Calculated properties

compound & symmetry & case & functional & remark & result & measured \\
\hline
HfVS$_{4}$ & - & atomically thin sheet, -0.8% uniaxial strain in its plane, at right angles to a shortest lattice vector & DFT-PBEsol & - & in-plane transverse strain 0.107 % & - \\
CdMnSSe & Cm & +1.2% shear strain between [010] and [001] & PET-OMat-S (machine-learned potential) & doubtful & E$_{strain}$ 0.164 meV/atom; σ$_{shear}$ 0.153 GPa & - \\
Hf1 O6 Ru1 Sn2 & No. 12 & - & HSEsol & - & max. atomic spin moment m$_{s}$ 1.137 μB & - \\
sphalerite (ZnS) & - & - & GW (G0W0 from PBE) & - & calculated bandgap energy 3.42 eV & band gap 3.85 eV (zincblende, 19 K, measured value quoted from literature) \\
Sr$_{2}$ZrTiO$_{6}$ & I4/m & -2.25% uniaxial strain along [110], other dimensions held & rigid-ion Morse (force field) & - & E$_{strain}$ 5.935 meV/atom; uniaxial stress σ (positive in tension) -6.683 GPa & - \\
Zn$_{6}$O$_{4}$SeS & P$\bar{3}$m1 & - & SevenNet-0 (machine-learned potential) & - & E$_{form}$ -0.94 eV atom⁻¹ & - \\
Sc$_{2}$InGaO$_{6}$ & R3 & +1.5% uniaxial strain along [1-100] & PET-OMAD-S (machine-learned potential) & - & E$_{strain}$ 1.483 meV/atom; uniaxial stress σ (positive in tension) 2.856 GPa & - \\
Ca$_{2}$VNi$_{3}$O$_{8}$ & P2/c & - & DFT-r2SCAN & - & max. atomic spin moment m$_{s}$ 1.590 μB & - \\
SnGe$_{2}$Te$_{3}$ & P3m1 & - & DFT-PBEsol & - & lattice constant a 4.244 Å; length of lattice vector c 10.60 Å; volumetric mass density 6.495 g/cm3; mean nearest-neighbour distance 2.913 Å & - \\
GaAlN2 & Pmn21 & - & SevenNet-l3i5 (machine-learned potential) & - & wavenumber of the lowest-lying optical phonon at the Brillouin zone centre (negative if imaginary) 157.2 cm-1 & - \\
Bi1 Nb1 Te4 & No. 74 & - & DFT (LDA) & doubtful: it includes the strain energy of another functional's geometry & E$_{form}$ -0.16 eV atom⁻¹ & - \\
chalcopyrite-type ZnSnSb$_{2}$ & - & - & DFT-r2SCAN & - & calculated bandgap energy 0.16 eV & band gap 0.4 eV (chalcopyrite, 298 K) \\
Hf$_{4}$S$_{2}$Se$_{3}$Te$_{3}$ & P3m1 & -2% uniaxial strain along [1-100] & PBE+D3(BJ) & - & lattice constant a 3.691 Å; length of lattice vector c 25.05 Å; volumetric mass density 7.760 g/cm3; mean nearest-neighbour distance 2.659 Å; shortest center-to-vertex distance in the Hf coordination polyhedron 2.516 Å; maximum distance from Hf to its first-shell neighbors 2.879 Å & - \\
matlockite-type BiOBr & - & - & PBE+D3(BJ) & - & volume per atom 20.9 Å3/atom & volume 20.64 Å³/atom (diffraction) \\
Ge$_{2}$SbGaTe$_{5}$ & P3m1 & at 3 GPa & rev-vdW-DF2 & - & volume strain ε$_{V}$ -5.996 % & - \\
SrCaSn$_{2}$O$_{6}$ & Pmma & Pmma order with 33% unlike pairs & rigid-ion Morse (force field) & - & volume per atom 12.9 Å3/atom & - \\
NbRu & Cmmm & - & PET-OMat-S (machine-learned potential) & - & volume per atom 16.1 Å3/atom & NbRu (P4/mmm): volume 15.21 Å³/atom (diffraction) \\
CaPbTi$_{2}$O$_{6}$ & P4/mmm & at 8 GPa & DFT-r2SCAN & - & calculated minimum direct band gap 2.592 eV & - \\
In$_{2}$Ga$_{2}$PAs$_{3}$ & Pm & - & DFT-r2SCAN & - & calculated minimum direct band gap 0.578 eV & - \\
HfZrS$_{3}$Se & P3m1 & -1% uniaxial strain along [0001] & MACE-MPA-0+D3(BJ) (machine-learned potential) & - & volume per atom 22.2 Å3/atom & - \\
chalcopyrite CuInSe2 & I-42d & at 2 GPa & DFT-PBE & - & volume strain ε$_{V}$ -3.384 % & - \\
Ge2Sb2Te5 & Cm & +3% uniaxial strain along [001] & DFT-PBE & - & volume per atom 32.8 Å3/atom & - \\
ordered Mg$_{0.5}$Zn$_{0.5}$Se & P3m1 & +0.8% biaxial strain in the (0001) plane & DFT-PBEsol & - & volume per atom 24.4 Å3/atom & - \\
VFe$_{5}$Sn$_{2}$Ge$_{2}$ & Cm & - & DFT-PBE & - & magnetic moment 0.87 μB/atom & - \\